Simulation summary

| Formula | Space group | Theory | Remark | Result | experiment |
|---|---|---|---|---|---|
| LiCdC12 | P6/mmm | GGA-PBE | - | volumetric mass density 2.232 g/cm3; mean NN distance 1.704 angstrom; length of lattice vector a 4.296 angstrom | - |
| HfZrSnS6 | #156 | GGA-PBE | - | volumetric mass density 4.910 g/cm3; mean NN distance 2.639 angstrom; length of lattice vector a 4.474 angstrom; c-axis length 11.33 angstrom; mean first-shell distance at the S site 2.987 angstrom | - |
| GaTaO4 | #1 | LDA | - | volumetric mass density 6.274 g/cm3; mean NN distance 1.836 angstrom; length of lattice vector a 5.043 angstrom; lattice parameter b 5.208 angstrom; c-axis length 10.89 angstrom | - |
| Au5Bi | #155 | GGA-PBE | - | volumetric mass density 16.50 g/cm3; length of lattice vector a 5.459 angstrom; ⟨d⟩ from the Bi site to its 12 NNs 3.080 angstrom | - |
| Heusler Co2MnSi | - | GGA-PBEsol | - | volumetric mass density 7.764 g/cm3; mean NN distance 2.407 angstrom; length of lattice vector a 5.560 angstrom; ⟨d⟩ from the Si site to its 8 NNs 2.407 angstrom | a = 5.62 Å (diffraction) |
| ZrNb7N8 | #65 | r²SCAN | - | volumetric mass density 8.125 g/cm3; mean NN distance 2.185 angstrom; length of lattice vector a 6.259 angstrom; lattice parameter b 17.82 angstrom; c-axis length 3.128 angstrom; ⟨d⟩ from the Zr site to its 6 NNs 2.211 angstrom | - |
| CdSnO2 | #99 | rev-vdW-DF2 | - | volumetric mass density 6.277 g/cm3; mean NN distance 2.223 angstrom; length of lattice vector a 3.972 angstrom; c-axis length 4.411 angstrom; ⟨d⟩ from the O site to its 4 NNs 2.227 angstrom | - |
| MgZnO2 | #156 | r²SCAN | - | volumetric mass density 4.274 g/cm3; mean NN distance 1.971 angstrom; length of lattice vector a 3.262 angstrom; c-axis length 5.129 angstrom; shortest Zn–X distance (X any atom) 1.982 angstrom | - |
| TiMoSe2Te2 | P3m1 | r2SCAN+D3(BJ) | - | volumetric mass density 6.466 g/cm3; mean NN distance 2.610 angstrom; length of lattice vector a 3.508 angstrom; c-axis length 13.42 angstrom; ⟨d⟩ from the Ti site to its 6 NNs 2.648 angstrom | - |
| FeAu2Ni | #123 | GGA-PBEsol | not the ground state | volumetric mass density 14.92 g/cm3; mean NN distance 2.675 angstrom; length of lattice vector a 3.975 angstrom; c-axis length 3.582 angstrom; ⟨d⟩ from the Au site to its 12 NNs 2.721 angstrom | - |
| B4N3As | #8 | r²SCAN | - | volumetric mass density 4.315 g/cm3; mean NN distance 1.636 angstrom; length of lattice vector a 9.234 angstrom; lattice parameter b 2.777 angstrom; c-axis length 4.887 angstrom; angle between the a and c axes of the conventional cell 100.4 ° | - |
| SnPbSe2 | #123 | GGA-PBEsol | - | volumetric mass density 7.355 g/cm3; mean NN distance 3.011 angstrom; length of lattice vector a 4.259 angstrom; c-axis length 6.023 angstrom; ⟨d⟩ from the Pb site to its 6 NNs 3.011 angstrom | - |
| PtGe | #186 | GGA-PBEsol | - | volumetric mass density 13.32 g/cm3; mean NN distance 2.456 angstrom; length of lattice vector a 2.997 angstrom; c-axis length 8.579 angstrom; ⟨d⟩ from the Pt site to its 4 NNs 2.505 angstrom | - |
| TaNbRh6 | P4/mmm | GGA-PBEsol | - | volumetric mass density 13.02 g/cm3; mean NN distance 2.719 angstrom; length of lattice vector a 3.845 angstrom; c-axis length 7.690 angstrom; ⟨d⟩ from the Rh site to its 12 NNs 2.719 angstrom | - |
| Ti2SiPb | #187 | GGA-PBEsol | - | volumetric mass density 7.154 g/cm3; mean NN distance 2.616 angstrom; length of lattice vector a 3.472 angstrom; c-axis length 7.359 angstrom; ⟨d⟩ from the Pb site to its 6 NNs 2.967 angstrom | - |
| SnMo3S8 | #44 | PBE+D3(BJ) | - | volumetric mass density 4.953 g/cm3; mean NN distance 2.425 angstrom; length of lattice vector a 3.227 angstrom; lattice parameter b 23.79 angstrom; c-axis length 5.792 angstrom; ⟨d⟩ from the Sn site to its 6 NNs 2.553 angstrom | - |
| Al3B5As8 | #6 | PBE+D3(BJ) | - | volumetric mass density 4.708 g/cm3; mean NN distance 2.078 angstrom; length of lattice vector a 6.200 angstrom; lattice parameter b 3.295 angstrom; c-axis length 12.74 angstrom; angle between the a and c axes of the conventional cell 95.68 ° | - |
| PbZnSSe | #156 | GGA-PBE | - | volumetric mass density 5.458 g/cm3; mean NN distance 2.535 angstrom; length of lattice vector a 4.126 angstrom; c-axis length 7.914 angstrom; ⟨d⟩ from the Pb site to its 4 NNs 2.906 angstrom | - |
| Zr3TaC4 | Pm-3m | GGA-PBEsol | - | volumetric mass density 8.558 g/cm3; mean NN distance 2.302 angstrom; length of lattice vector a 4.603 angstrom; ⟨d⟩ from the Zr site to its 6 NNs 2.302 angstrom | - |
| Sm | #194 | GGA-PBE | - | volumetric mass density 6.466 g/cm3; mean NN distance 3.771 angstrom; length of lattice vector a 3.817 angstrom; c-axis length 6.120 angstrom; ⟨d⟩ from the Sm site to its 12 NNs 3.794 angstrom | density = 7.353 g/cm³ (β (hcp), 723 K), a = 3.663, c = 5.845 Å (β, hcp, phase stable above 734 C) |
| MnAl | #221 | GGA-PBEsol | - | volumetric mass density 5.504 g/cm3; mean NN distance 2.523 angstrom; length of lattice vector a 2.913 angstrom; ⟨d⟩ from the Mn site to its 8 NNs 2.523 angstrom | a = 2.98 Å (CsCl type); MnAl (τ (L1_0), P4/mmm): density = 5.2 g/cm³ |
| cubic perovskite CaHfO3 | #221 | r²SCAN | - | volumetric mass density 6.508 g/cm3; mean NN distance 2.210 angstrom; length of lattice vector a 4.082 angstrom; ⟨d⟩ from the Hf site to its 6 NNs 2.041 angstrom | - |
| ZrVWC2 | R3m | GGA-PBEsol | - | volumetric mass density 9.685 g/cm3; mean NN distance 2.124 angstrom; length of lattice vector a 3.094 angstrom | - |
| Li3SbO3 | #217 | GGA-PBEsol | - | volumetric mass density 4.033 g/cm3; mean NN distance 1.913 angstrom; length of lattice vector a 8.562 angstrom; ⟨d⟩ from the Li site to its 5 NNs 2.118 angstrom | - |